DFT results

| formula | symmetry | case | method | remark | result | measured |
|---|---|---|---|---|---|---|
| Rb₂ThBr₂I₄ | No. 12 | - | PET-MAD-S 1.6 (machine-learned potential) | - | E$_{f}$ -1.92 eV atom⁻¹ | - |
| carbon (C) | Fd-3m | strained +4.5% in shear between [110] and [001] | PET-OMAD-S (machine-learned potential) | - | strain energy per atom 19.32 meV per atom; tangential stress 24.90 GPa | - |
| InAlS$_{3}$ | R3m | - | rev-vdW-DF2 | - | volume 22.1 Å^3/atom | - |
| ordered GeS$_{0.6}$Te$_{0.4}$ | C2/m | - | SevenNet-l3i5 (machine-learned potential) | - | E$_{f}$ -0.12 eV atom⁻¹ | - |
| Mg2Zn4S5Te | P3 | - | PET-MAD-S 1.6 (machine-learned potential) | - | B$_{0}$ 63 GPa | - |
| lanthanum scandate (LaScO$_{3}$) | P2$_{1}$/m | - | PET-OMat-S (machine-learned potential) | - | Hill shear modulus 42.61 GPa; Young's modulus (Voigt–Reuss–Hill average) 110.0 GPa; VRH Poisson's ratio 0.291; polycrystalline P-wave velocity 5.526 km/s; polycrystalline transverse sound velocity 2.999 km/s; Debye temperature derived from elastic moduli 393.2 K | - |
| Nb5Cr | P4/mmm | - | r2SCAN | - | D(E) averaged from about 0.2 eV below to about 0.2 eV above E$_{F}$ 1.267 states/eV per atom | - |
| MgLa$_{2}$ZrO | P4/mmm | - | r2SCAN | - | unit-cell parameter a 5.314 angstrom; c-axis lattice parameter 4.287 angstrom; calculated density 5.614 g/cc; avg. NN distance r$_{NN}$ 2.603 angstrom; average nearest-neighbor distance around La (CN = 2) 2.657 angstrom | - |
| CaAl$_{2}$C$_{2}$ | P-3m1 | - | PET-MAD-S 1.6 (machine-learned potential) | - | volume 13.1 Å^3/atom | - |
| Sc4Au3In | R-3m | -2% biaxial strain in the (10-10) plane | PBEsol | - | D(E) averaged from about 0.2 eV below to about 0.2 eV above E$_{F}$ 0.825 states/eV per atom; strain energy per atom 7.991 meV per atom; average in-plane stress (σ$_{xx}$ + σ$_{yy}$)/2 (tensile > 0) -3.200 GPa | - |
| MnAg$_{8}$ | I4/mmm | - | SevenNet-l3i5 (machine-learned potential) | not the ground state | Hill shear modulus 22.80 GPa; Young's modulus (Voigt–Reuss–Hill average) 63.55 GPa; elastic stiffness coefficient c$_{11}$ 139.0 GPa; elastic stiffness coefficient c$_{12}$ 69.90 GPa; elastic stiffness coefficient c$_{13}$ 89.78 GPa; elastic stiffness coefficient c$_{33}$ 117.8 GPa | - |
| Sn2Ge4Si3C3 | Cm | - | HSE06 | - | D(E) averaged from about 0.4 eV below to about 0.4 eV above E$_{F}$ 0.081 states/eV per atom; mixing enthalpy with respect to P3m1 Ge$_{2}$SiC and P3m1 Sn$_{2}$SiC 11.56 meV per atom | - |
| TiRh | Cmcm | on the lattice of VRh | HSE06 | - | computed VBM–CBM gap 0.00 eV | unstrained TiRh (phase not stated): band gap = 0 eV (a metal, no gap) |
| delafossite YCuO$_{2}$ | R-3m | uniaxial [11-20] strain of -1% | r2SCAN | - | c-axis lattice parameter 17.04 angstrom; calculated density 5.027 g/cc; avg. NN distance r$_{NN}$ 1.926 angstrom; smallest first-neighbour distance of yttrium 2.276 angstrom; longest Y–X distance (X = first-shell neighbor) 2.285 angstrom; mean lateral strain ε$_{lat}$ 0.243 % | unstrained YCuO2 (3-layer polytype, R-3m): a = 3.53, c = 17.13 Å (powder) |
| Ga$_{5}$N$_{3}$As$_{2}$ | R3m | - | MACE-MPA-0 (machine-learned potential) | without LO-TO splitting | highest Γ-point phonon frequency 579 cm^-1 | - |
| Mg$_{2}$PbSnS$_{4}$ | Pmm2 | using the Mg$_{2}$PbSnSe$_{4}$ cell parameters | SCAN+rVV10 | - | computed lowest direct bandgap 1.607 eV | - |